crystal  symmetry  case  functional  remark  result  measured
W4Se7S  Cm  -  PBE+D3(BJ)  -  volume 19.6 Å³/atom  -
MgO (magnesium monoxide)  P42/mnm, #136  -  PET-OMAD-S (machine-learned potential)  -  lowest optical phonon at the zone centre (negative if imaginary) 98.10 cm⁻¹  -
C3 Hf1 Ta1 V1  P-3m1, #164  -  PET-OMat-S (machine-learned potential)  -  volume 10.9 Å³/atom  -
Ag3 O3 P1  R3c, #161  -  MACE-MPA-0 (machine-learned potential)  -  formation energy -0.92 eV/atom  -
Ge7 Se1 Te6  R3, #146  biaxial ε_∥ = -1.2%, (0001) plane  r2SCAN  -  energy relative to the unstrained cell 2.243 meV/atom; mean in-plane stress, positive in tension -1.054 GPa  -
In1 O3 Sc1  R32, #155  biaxial ε_∥ = +3%, (0001) plane  LDA  -  calculated smallest direct gap 2.519 eV  -
Zr2MoRu3Si3  Amm2  +1.5% biaxial strain in the (001) plane, other dimensions held  r2SCAN  -  density of states within about 0.2 eV of the Fermi level 0.574 states/eV per atom; energy relative to the unstrained cell 10.13 meV/atom; mean in-plane stress, positive in tension 6.990 GPa  -
pentlandite nonacobalt octasulfide  -  biaxial ε_∥ = -2%, (001) plane  PET-OMAD-S (machine-learned potential)  -  energy relative to the unstrained cell 9.320 meV/atom; mean in-plane stress, positive in tension -5.733 GPa  -
Co1 Pt3 Si4  I4mm, #107  -  revTPSS  doubtful: it includes the strain energy of another functional's geometry  formation energy -0.61 eV/atom  -
monoclinic dirubidium molybdate  -  -  PBE  -  volume 21.7 Å³/atom  volume 20.24 Å³/atom (diffraction)
Ga3 In2 P5  R3m, #160  -  PET-OMAD-S (machine-learned potential)  -  bulk modulus 71 GPa  -
Mg23Eu6Si  Fm-3m  -  PBE+U  -  largest spin moment on one atom 6.760 μB  -
Cl1 In2 P1 Pd3  R3m, #160  -  PBEsol  -  lattice constant a 5.711 Å; lattice constant c 13.83 Å; density 7.850 g/cm³; mean distance to the nearest neighbour 2.442 Å; shortest distance from Pd to its first shell of neighbours 2.262 Å; longest distance from Pd to its first shell of neighbours 2.871 Å  -
Sc1 Si2 Sn2 Sr1  Amm2, #38  biaxial ε_∥ = -0.5%, (001) plane  PET-OMat-S (machine-learned potential)  -  volume 23.7 Å³/atom  -
CdMnTe2  P4/mmm  -  r2SCAN  not the ground state  density of states within about 0.2 eV of the Fermi level 0.206 states/eV per atom; mean Fermi velocity 5.281 10⁵ m/s; spin polarisation near the Fermi level 79.15 %; largest spin moment on one atom 4.467 μB  -
In1 N3 Sc2  Immm, #71  -  PBE  -  lowest optical phonon at the zone centre (negative if imaginary) 129.8 cm⁻¹  -
Al2 Ga1 In1 O6  R3, #146  -  MACE-MPA-0 (machine-learned potential)  -  elastic constant C44 82.26 GPa; Poisson's ratio (Hill average) 0.291; longitudinal speed of sound in a polycrystal 7.630 km/s; transverse speed of sound in a polycrystal 4.143 km/s; elastic Debye temperature 637.7 K  -
C1 Cr1 N1 Ti1  Cm, #8  biaxial ε_∥ = +2.4%, (001) plane  SCAN  -  calculated band gap 0.00 eV  -
KCaPbNbO6  F-43m  -  MACE-MPA-0 (machine-learned potential)  -  volume 14.3 Å³/atom  -
Cl6 In1 K3  Fm-3m, #225  -  r2SCAN  -  density 2.322 g/cm³; mean distance to the nearest neighbour 2.814 Å; lattice constant a 10.84 Å; mean distance from the In site to its 6 nearest neighbours 2.509 Å  -
BaGa2O4 (barium gallate)  Cc, #9  -  PBEsol  -  formation energy -2.27 eV/atom  -
Ge3 S4 Sn1  Pm, #6  -  GLLB-SC  -  hole mass (harmonic mean over directions) 0.508 m_e  -
tetragonal thallium indium telluride  -  shear strain of +1.5% between the [100] and [001] directions  PBEsol  -  hole mass (harmonic mean over directions) 0.421 m_e  -
O6 Si2 Sn1  C2, #5  biaxial ε_∥ = +1.2%, (010) plane  HSEsol  -  calculated band gap 4.97 eV  -